Calculated properties

MgGePCl3 in No. 6 by r2SCAN+rVV10 → computed band gap 2.71 eV
defect chalcopyrite CdGa2Se4 in I-4 by DD-r2SCANH with spin-orbit coupling → computed band gap 2.67 eV [measured: band gap 2.43 eV]
ZrSc2N in No. 194 by r²SCAN → computed band gap 0.00 eV
NbO2F in Imma by HSE → computed band gap 2.67 eV [measured: NbO2F (ReO3 type, Pm-3m): optical gap 3.1 eV (diffuse reflectance)]
KLa2CuSeS3 in Cmcm by r²SCAN → computed band gap 1.47 eV
Zn3NaRbO4 in No. 8 by HSE → computed band gap 2.93 eV
AlAuS2 in No. 166 by HSE → computed band gap 2.43 eV
PbSnS2 in R-3m by HSE → computed band gap 0.16 eV [measured: PbSnS2 (Pnma): optical gap 1.05 eV]
LiRbCl2 in No. 63 by r2SCAN+rVV10 → computed band gap 5.86 eV
LuPbTlF6 in No. 216 by HSE → computed band gap 5.43 eV
Pd5Na in No. 191 by GGA-PBEsol → computed band gap 0.00 eV
RbHfF5 in Cmce by HSE → computed band gap 9.11 eV
PdLi2Ge in No. 216 by r²SCAN → computed band gap 0.00 eV
Pt2CaLi2 in No. 139 by r²SCAN → computed band gap 0.00 eV
BeSiF6 in No. 44 by HSE → computed band gap 9.60 eV
K2BeC2O6 in No. 5 by HSE → computed band gap 6.40 eV
AgTlTe in No. 62 by DD-r2SCANH with spin-orbit coupling → computed band gap 0.90 eV
PbIrRbH6 in No. 186 by r²SCAN → computed band gap 2.41 eV
PbSi3O8 in No. 71 by HSE → computed band gap 3.92 eV
InKCl2 in No. 225 by r2SCAN+rVV10 → computed band gap 3.35 eV
Cd2B5O9At·H2O in No. 1 by HSE → computed band gap 3.66 eV
NaZrMnH6 in P63mc by DD-r2SCANH with spin-orbit coupling → computed band gap 2.29 eV
La4CaON4 in No. 160 by GW (G0W0@r2SCAN) → computed band gap 1.98 eV
potassium trichloride (KCl3) in No. 58 by r2SCAN+rVV10 → computed band gap 2.88 eV
AgSeF5 in No. 75 by HSE → computed band gap 4.18 eV
Sn4SrTe5 in No. 87 by HSE → computed band gap 0.92 eV
titania (TiO2) in No. 62 by DD-r2SCANH → computed band gap 4.21 eV [measured: TiO2 (phase not stated): band gap 3.2 eV (pure)]
BaGeP2S6 in Pc by HSE → computed band gap 3.51 eV
Ti2ZrS6 in No. 12 by r²SCAN → computed band gap 0.57 eV
cadmium germanium phosphide chalcopyrite by evGW0 → computed band gap 1.73 eV [measured: band gap 1.8 eV (0 K)]
Cd2MgP2 in No. 164 by HSE → computed band gap 0.94 eV
Cu2Lu2Se3S in No. 11 by HSE → computed band gap 2.29 eV